The neutral point defect Sn(S) (site 3 of 3) in a sheet of Sn2TaS5Se (36-atom host supercell) was studied in PBEsol (remark: doubtful), where its work function equals 5.52 eV. The (110) surface of CsCl-type CsI (space group Pm-3m) (9.6 Å film) was studied in LDA (remark: doubtful: it includes the strain energy of another functional's geometry), where its surface energy equals 0.20 J/m². Within PET-OMAD-S (machine-learned potential), bcc Ta is found to have a longitudinal speed of sound in a polycrystal of 3.528 km/s, a transverse speed of sound in a polycrystal of 1.230 km/s and an elastic Debye temperature of 159.9 K. In the lab, it shows a longitudinal speed of sound of 4.113 km/s (298 K, quasi-isotropic), a transverse speed of sound of 2036 m/s (293 K) and a Debye temperature of 246 K (compiled low-temperature limit). Within PET-OMAD-S (machine-learned potential), a sheet of ZrSnSe4 (space group P2/m) (1 layer) (remark: doubtful: it includes the strain energy of another functional's geometry) is found to have an energy of formation of -0.78 eV per atom.